formula, space group, case, functional, remark, result, lab value
Sn₂InAu, P4/mmm, "(110)-oriented surface, d_slab = 4.8 Å", DFT (PBE), -, workfunction 4.25 eV, -
Cd₃Na₂S₄, P-43m, "platinum atom occupying a sodium lattice site (site 2 of 2), 1 of 8 replaced", DFT (PBEsol), -, a-axis lattice constant 6.008 Å; avg. dopant–NN distance (4 neighbors) 2.396 Å; volume change per atom -2.172 %, -
YCl3, C2/m, "sheet, 1 layer", PBE+D3(BJ), -, ionization potential 8.34 eV, -
chalcopyrite InCuS₂, I-42d, "(110)-oriented surface, d_slab = 7.9 Å", HSE06 hybrid DFT, -, ionization potential 5.83 eV, InCuS2 (I-42d): ionisation energy 5.05 eV
Al₄CuTi, I4/mmm, "nickel atom occupying a copper lattice site, 1 of 4 replaced", DFT-LDA, doubtful, DOS near EF (about ±0.4 eV) 0.775 states/eV per atom, -
B₁₂P₆As₃BiSb₂, Pm, "neutral boron-site vacancy (site 7 of 9), supercell size: 24 atoms", rSCAN, -, calculated energy of the lowest unoccupied state relative to the highest occupied state 0.000 eV, -
rock-salt CsF, -, -, PET-MAD-S 1.6 (machine-learned potential), -, cell volume per atom 27.2 Å^3/atom, volume 27.11 Å³/atom (diffraction)
delta′-Al₃Li, Pm-3m, "(111)-oriented surface, d_slab = 20.9 Å", DFT (PBE), -, DOS near EF (about ±0.2 eV) 0.394 states/eV per atom, -
Mo₂W₂Nb, Fmmm, -, DFT (PBEsol), -, cell volume per atom 15.8 Å^3/atom, -
NbYBa₂O₆, Fm-3m, "(110)-oriented surface, d_slab = 8.9 Å", r2SCAN meta-GGA, -, calculated min. direct gap 2.736 eV, "bulk NbYBa2O6 (Fm-3m): band gap 3.8 eV (powder, diffuse reflectance)"
Al₅Sb₂PAs₂, Cm, -, DFT (PBE), doubtful: it includes the strain energy of another functional's geometry, formation energy per atom -0.35 eV per atom, -
CdHgZnTe3, Imm2, -, DFT (PBEsol), -, cell volume per atom 32.1 Å^3/atom, -
PdF2-type MgF₂, -, -, HSE06@PBE, -, calculated largest gap near EF 9.309 eV; calculated energy of the lowest unoccupied state relative to the highest occupied state 9.309 eV, MgF2 (P42/mnm): optical gap 11.8 eV (single crystal)
In₂SeS, P-3m1, "two-dimensional structure, 3L", r2SCAN meta-GGA, -, calculated band gap Eg 1.39 eV, -
Pb₄HgPt, I422, "(100)-oriented surface, d_slab = 11.3 Å", DFT (PBE), -, workfunction 3.83 eV, -
CuAl2-type NiTa₂, -, "(101)-oriented surface, d_slab = 3.8 Å", DFT (PBE), -, workfunction 4.23 eV, -
SiO₂, Pna2₁, "(010)-oriented surface, d_slab = 7.0 Å", HSE06@PBE, -, electron affinity χ 3.84 eV, SiO2 (phase not stated): electron affinity 0.9 eV
monoclinic HfO₂, P2₁/c, "(010)-oriented surface, d_slab = 10.3 Å", DFT (PBE), -, calculated band gap Eg 1.99 eV, "bulk HfO2 (monoclinic, P21/c): band gap 6.0 eV (approximate)"
Ti₂ZrPb₃O₉, Pm, "iron atom occupying a titanium lattice site (6-fold site), 1 of 4 replaced", DFT (PBEsol), -, a-axis lattice constant 5.721 Å; b 4.023 Å; c-axis length 8.845 Å; avg. dopant–NN distance (6 neighbors) 1.951 Å; volume change per atom -0.977 %, -
Ga₂S₃, R-3, "(11-20)-oriented surface, d_slab = 12.4 Å", RPBE+D3, doubtful: it includes the strain energy of another functional's geometry, surface energy 0.06 J m-2, -
zinc-blende GaP, F-43m, "(110) surface, 3.9 Å film", HSE06@PBE, -, ionization potential 6.07 eV, ionisation energy 6.01 eV ((110) face)
Ga₃Pt₂, P-3m1, "neutral gallium self-interstitial, supercell size: 30 atoms", r2SCAN meta-GGA, -, maximum displacement of a host atom from its unrelaxed position 0.324 Å, -
In₂Te₃, R-3m, "two-dimensional structure, 2L", r²SCAN+rVV10, -, DOS near EF (about ±0.2 eV) 0.275 states/eV per atom, -
Cr₂AsSb, Pmn2₁, "(100)-oriented surface, d_slab = 3.6 Å", DFT (PBEsol), -, magnetization M 1.33 μB per atom, -
Cu₂ThGe₂, I4/mmm, -, DFT (PBEsol), without LO-TO splitting, highest optical phonon frequency at Γ 252 cm^-1, -
SnTaSe₄, P2/m, "two-dimensional structure, 3L", PBE+D3(BJ), -, energy of cleavage 0.47 J m-2, -
W₂Ta₂GeSi₇, Cm, "neutral nitrogen interstitial, 36-atom supercell, elemental reference states", DFT (PBE), doubtful: it includes the strain energy of another functional's geometry, ΔEf 1.99 eV, -
AlGaIn₂N₄, Cm, "(010)-oriented surface, d_slab = 6.7 Å", AM05, doubtful: it includes the strain energy of another functional's geometry, surface energy 1.52 J m-2, -
Al₂Ni₃Sb₂, Cm, "(010)-oriented surface, d_slab = 9.8 Å", DFT (PBE), -, workfunction 4.60 eV, -
villiaumite (NaF), -, -, rSCAN, doubtful: it includes the strain energy of another functional's geometry, formation energy per atom -2.98 eV per atom, formation enthalpy -576.6 kJ/mol (villiaumite)
Ti₄ZrN₅, I4/m, "(001)-oriented surface, d_slab = 8.6 Å", r2SCAN meta-GGA, -, DOS near EF (about ±0.2 eV) 0.448 states/eV per atom, -
Sn₂Zn₃MgO₈, R-3m, -, r²SCAN+D3(BJ)-ATM, -, shear modulus (VRH average) 57.99 GPa; E_Hill 156.5 GPa; mixing energy relative to Zn₂SnO₄ and Mg₂SnO₄ in the Fd-3m structure -0.607 meV atom⁻¹; isotropic Poisson ratio (VRH) 0.349; polycrystalline longitudinal elastic wave velocity vl 6.403 km s⁻¹; transverse sound velocity vt of the polycrystalline aggregate 3.082 km s⁻¹, -